Computed values

MACE-MPA-0 (machine-learned potential) predicts that rhombohedral Hf₈O₁₃ [R3̄] has a bulk elastic modulus of 153 GPa. PET-OMat-S (machine-learned potential) predicts that trigonal TiW₅N₆ [P3̄1m] has a bulk elastic modulus of 356 GPa. Experimentally, Sb2Te3 (R-3m) has a bulk modulus of 36.1 GPa (alpha, rhombohedral, powder, equation of state from earlier experiments). DFT-LDA gives rhombohedral Sb₂Te₃ [R3̄m] a bulk elastic modulus of 43 GPa. DFT (PBEsol) predicts that rhombohedral MgZnSn₂O₆ [R3] has a bulk elastic modulus of 156 GPa. SevenNet-l3i5 (machine-learned potential) predicts that hexagonal Cr₄ZnSnC₂ [P6̄m2] has a bulk elastic modulus of 156 GPa. Experimentally, Ba (Im-3m) has a bulk modulus of 10.3 GPa (300 K). MACE-MPA-0 (machine-learned potential) predicts that body-centered cubic Ba has a bulk elastic modulus of 12 GPa. Experiment gives TiO2 (P21/c) a bulk modulus of 304 GPa (powder, X-ray diffraction at 15-42 GPa). PET-OMat-S (machine-learned potential) predicts that baddeleyite TiO₂ has a bulk elastic modulus of 143 GPa. PET-OMAD-S (machine-learned potential) gives tetragonal HfZrN₂ [P4/mmm] a bulk elastic modulus of 255 GPa. r2SCAN meta-GGA gives Ge3C [P-4m2] a bulk elastic modulus of 106 GPa. SevenNet-l3i5 (machine-learned potential) predicts that monoclinic La₂YAlO₆ [Pm] has a bulk elastic modulus of 78 GPa. When AlP (F-43m) is measured, the bulk modulus is 95 GPa. WC gives wurtzite AlP [P63mc] a bulk elastic modulus of 87 GPa. DFT (PBEsol) gives monoclinic LuNbO₄ [P2₁] a bulk elastic modulus of 168 GPa. PET-OMat-S+D3(BJ) (machine-learned potential) predicts that trigonal InAlSb₂ [P3m1] has a bulk elastic modulus of 46 GPa. In experiments on WO3 (P21/c), the bulk modulus is 27 GPa. DFT (PBE) predicts that alpha-WO₃ [P4/nmm] has a bulk elastic modulus of 140 GPa. PET-MAD-S 1.6 (machine-learned potential) predicts that Ta2Nb3N5 [Cm] has a bulk elastic modulus of 280 GPa. MACE-MPA-0 (machine-learned potential) predicts that rhombohedral ZrNbO₄ [R3̄m] has a bulk elastic modulus of 260 GPa. In experiments on GaSb (F-43m), the bulk modulus is 57.92 GPa. DFT (PBEsol) predicts that GaSb has a bulk elastic modulus of 49 GPa. PET-OMat-S (machine-learned potential) predicts that rhombohedral Sc₂AlGa₂N₅ [R3m] has a bulk elastic modulus of 200 GPa. PET-OMat-S (machine-learned potential) gives rhombohedral Sn₃Si₂ [R3m] a bulk elastic modulus of 46 GPa. PBE+D3(BJ) gives ZrSe2 [P-3m1] a bulk elastic modulus of 36 GPa. In experiments on GaAs (F-43m), the bulk modulus is 74.8 GPa. DFT (PBE) gives rock salt GaAs [Fm3̄m] a bulk elastic modulus of 73 GPa. PBEsol+D3 gives beta-MgCl2 [P-3m1] a bulk elastic modulus of 26 GPa. DFT (PBEsol) predicts that CuAl3 [Pm-3m] has a bulk elastic modulus of 100 GPa. MACE-MPA-0 (machine-learned potential) gives tetragonal Sr₂ScTaO₆ [P4/mmm] a bulk elastic modulus of 153 GPa. rVV10 gives trigonal MgGe₂Br₆ [P3̄m1] a bulk elastic modulus of 21 GPa. GFN1-xTB (tight binding) gives rhombohedral SiGe [R3̄m] a bulk elastic modulus of 78 GPa. MACE-MPA-0 (machine-learned potential) predicts that hexagonal NiPd [P6₃/mmc] has a bulk elastic modulus of 172 GPa. PET-OMat-S (machine-learned potential) gives cubic CdPt₇ [Fm3̄m] a bulk elastic modulus of 217 GPa. MACE-MPA-0 (machine-learned potential) predicts that KNa7B4O10 [P1] has a bulk elastic modulus of 46 GPa. PET-MAD-S 1.6 (machine-learned potential) gives cubic Ca₃PI₃ [Pm3̄m] a bulk elastic modulus of 33 GPa. MACE-MPA-0 (machine-learned potential) gives monoclinic IrRu₃Si₄ [Pm] a bulk elastic modulus of 214 GPa. Measurements on AlN (P63mc) find a bulk modulus of 210 GPa (wurtzite, derived from measured elastic constants). DFT-LDA gives AlN a bulk elastic modulus of 206 GPa.